Computed values

With PBEsol, we obtain for As2Eu2Ge (Cmc21) a volume of 24 Å³/atom.
Calculations on HgPtCl6 (C2/m) with PET-OMat-S+D3(BJ) (machine-learned potential) yield a shear modulus (Hill average) of 7.70 GPa, a Young's modulus (Hill average) of 20.55 GPa and a Poisson's ratio (Hill average) of 0.334.
With PET-MAD-S 1.6 (machine-learned potential), we obtain for CSi3Sn (Imm2) a volume of 18 Å³/atom.
Calculations on Co at the Fe position (CoFe) in CaFeRuSi2 (I-4m2) (on 1 of 5 sublattice sites) with r²SCAN yield a density of states within about 0.4 eV of the Fermi level of 0.465 states/eV per atom, a spin polarisation near the Fermi level of -19.95 %, a net spin moment of the cell of 8.745 μB and a largest spin moment on one atom of 2.443 μB.
Calculations on Co2Ge3Ni4Pt2Si (I4mm) with PBEsol yield a volume of 12 Å³/atom.
Calculations on Mo substituting for V (site 1 of 2) in HfTi5V2N4 (Pm) (16.7% Mo) with HSE06 yield a density of states within about 0.4 eV of the Fermi level of 0.351 states/eV per atom.
With PBEsol, we obtain for AlCuTi (P-6m2) a lowest optical phonon at the zone centre (negative if imaginary) of 110.4 cm⁻¹.
With r²SCAN, we obtain for Pb at the In position (PbIn) (next to 1 P and 3 Sb) in Ga3In3PSb5 (Cm) (on 1 of 9 sublattice sites) (remark: doubtful) a substitution energy of 1.1 eV.
Calculations on the (10-10) surface of Sr2LaAg6 (P6/mmm) (7.1 Å film) with HISS (remark: doubtful) yield a density of states within about 0.2 eV of the Fermi level of 0.478 states/eV per atom.
Calculations on the (10-10) surface of CaAg2Ga (R-3m) (7.8 Å film) with LDA (remark: doubtful: it includes the strain energy of another functional's geometry) yield a surface energy of 1.1 J/m2.
With SevenNet-l3i5 (machine-learned potential), we obtain for GaLaNi2(10-10) surface (R-3m) (12.0-Å-thick slab) a surface energy of 1.2 J/m2.
With HSE06, we obtain for a neutral Hf-on-Te antisite defect (HfTe) in Hf3Te (P1) (in the hafnium-rich limit, using a cell of 32 atoms) (remark: doubtful: it includes the strain energy of another functional's geometry) a formation energy of 0.9 eV.
With MACE-MPA-0 (machine-learned potential), we obtain for Ti4Ni2P3 (Amm2) a shear modulus (Hill average) of 86.07 GPa, a Young's modulus (Hill average) of 220.9 GPa, a Poisson's ratio (Hill average) of 0.283, a longitudinal speed of sound in a polycrystal of 7.107 km/s, a transverse speed of sound in a polycrystal of 3.909 km/s and an elastic Debye temperature of 549.4 K.
With WC, we obtain for K3S4W(001) surface (I-43m) (11.4-Å-thick slab) a calculated band gap of 0.0 eV.
With PBEsol, we obtain for Fe at the Mn position (FeMn) in Bi2MnS4 (I41/amd) (on 1 of 4 sublattice sites) a lattice constant a of 7.830 Å, a lattice constant c of 11.06 Å, a mean distance from the doped site to its 4 nearest neighbours of 2.262 Å and a change in volume per atom of -1.123 %.
Calculations on In2SbTe (P4/mmm) with PBEsol yield a density of states within about 0.2 eV of the Fermi level of 0.332 states/eV per atom, a mean Fermi velocity of 10.06 10⁵ m/s, a shear modulus (Hill average) of 23.88 GPa, a Young's modulus (Hill average) of 62.35 GPa, an elastic constant C11 of 78.65 GPa and an elastic constant C12 of 54.04 GPa.
Calculations on a neutral N interstitial defect (N_{i}) in C14 Laves phase BaNa2 (in the barium-rich limit, using a cell of 36 atoms) with HSE06 (remark: doubtful: it includes the strain energy of another functional's geometry) yield a formation energy of 0.0 eV.
With r²SCAN, we obtain for Mo4Nb5(101) surface (I4/mmm) (12.1-Å-thick slab) a mean distance to the nearest neighbour of 2.655 Å, a distance between the film's outermost nuclei of 10.83 Å and a shortest distance between two atoms of 2.487 Å.
Calculations on a neutral As-on-Ga antisite defect (AsGa) (site 4 of 4) in Al3As5Ga4P2 (Cm) (supercell of 42 atoms) with r²SCAN+D3(BJ)-ATM (remark: doubtful) yield a calculated widest gap near the Fermi level of 0.699 eV.
With HISS, we obtain for Ga2O7Si2(110) surface (C2/m) (14.5-Å-thick slab) an ionization potential of 9.9 eV.
Calculations on Cu4In2MnTi (P4/mmm) with PBEsol yield a density of states within about 0.4 eV of the Fermi level of 0.424 states/eV per atom, a spin polarisation near the Fermi level of 4.96 % and a largest spin moment on one atom of 3.684 μB.
With r²SCAN+D3(BJ), we obtain for Al3InSe10 (P1) a hole mass (harmonic mean over directions) of 1.309 m_e and an energy of mixing from In2Se5 and Al2Se5 in the Cc structure of 8.713 meV/atom.
With r²SCAN, we obtain for Pb3Se2Te(110) surface (P2/m) (3.8-Å-thick slab) a calculated band gap of 0.6 eV.
Calculations on Mo4Nb(010) surface (Fmmm) (9.0-Å-thick slab) with r²SCAN+SOC yield a calculated band gap of 0.0 eV.
With HSE06, we obtain for CoRhAs2S2 (P21) a calculated band gap of 1.7 eV.
With PET-OMAD-S (machine-learned potential), we obtain for the (11-20) surface of Hf6CN2 (P-31m) (11.1 Å film) a surface energy of 2.3 J/m2.
With PBEsol, we obtain for a neutral vacant Pd site (VPd) (site 3 of 5) in Ag3Pd12Rh (P4/mmm) (supercell of 32 atoms) a density of states within about 0.4 eV of the Fermi level of 1.278 states/eV per atom, a net spin moment of the cell of 0.000 μB and a largest spin moment on one atom of 0.000 μB.
Calculations on CuS8Sc5 (F-43m) with HSE06 yield a volume of 21 Å³/atom.
Calculations on Pb substituting for In (site 3 of 5) in In5Ga2P7 (P1) (1 in 10) with HSE06 (remark: doubtful: it includes the strain energy of another functional's geometry) yield a substitution energy of 1.9 eV.
With r²SCAN, we obtain for MgO2Zn(010) surface (Pmc21) (11.2-Å-thick slab) a calculated band gap of 2.2 eV. Measurements on MgO2Zn (alloy, P63mc) find a band gap of 4.5 eV (film).
With r²SCAN, we obtain for AlRuZr (Cmcm) a volume of 17 Å³/atom.
With PBEsol+DMFT, we obtain for W at the Ti position (WTi) in Cu4Ga2MnTi (P4/mmm) (on 1 of 4 sublattice sites) a largest lasting moment of a d shell in the paramagnet of 3.448 μB and a largest instantaneous moment of a d shell of 3.594 μB.